Computed values

BaLa2O2 (#139) / DFT-r2SCAN / −Re(ε)/Im(ε) at a wavelength of 555 nm 0.10 / reflectivity at 555 nm 30 %
BaCuZnF7 (#14) / r2SCAN+U / magnetic moment 0.00 μ_B/atom
Mg3ZnS4 (#31) / DFT-HSE06 / magnetic moment 0.00 μ_B/atom
Na2Al2O(BO3)2 (P-31c) / DFT-HSE06 / mean atomic volume 12.0 Å3/atom [measured: volume = 11.78 Å³/atom (diffraction)]